How well do first-principles methods describe Ti2AlN (P63/mmc)?

Density. Calculations give 4.411 g/cm³ with GGA-PBEsol, 4.287 g/cm³ with GGA-PBE, 4.37 g/cm³ with r2SCAN+rVV10, 4.345 g/cm³ with r²SCAN, 4.41 g/cm³ with HSE and 4.39 g/cm³ with OFR2. In the lab it is 4.31 g/cm³ (hexagonal H phase, 298 K, calculated from lattice parameters), 4.3 g/cm³ (hexagonal H phase, calculated from lattice parameters), 4.25 g/cm³ (211 MAX phase) and 4.29 g/cm³ (hexagonal H phase, calculated from lattice parameters).

Lattice thermal conductivity at 300 K. Calculations give 39 W/(m K) with r²SCAN. In the lab it is 31 W/(m K) (thermal conductivity, 211 MAX phase, 298 K, lattice part, sample a), 34 W/(m K) (thermal conductivity, 211 MAX phase, 298 K, sample b) and 60 W/(m K) (thermal conductivity, 211 MAX phase, 298 K, sample a).

Resistivity at 300 K. Calculations give 18.02 μΩ cm with GGA-PBEsol, 18.16 μΩ cm with r²SCAN and 17.93 μΩ cm with phonons alone in r2SCAN, at 300 K. Measurements give 25 μΩ cm (300 K, residual resistivity ratio 8.6).

Lattice constant c. Calculations give 13.41 Å with DFT-LDA, 13.68 Å with BLYP, 13.64 Å with GGA-PBE, 13.6 Å with revTPSS, 13.55 Å with PBE0, 13.36 Å with HSE06+D3, 13.66 Å with rVV10, 13.59 Å with optB88-vdW, 13.71 Å with LAK, 13.53 Å with GGA-PBEsol, 13.57 Å with HSE, 13.47 Å with PBE+D3, 13.57 Å with SCAN and 13.62 Å with r²SCAN. In the lab it is 13.61 Å (Cr2AlC type), 13.615 Å (powder, XRD) and 13.619 Å (H phase).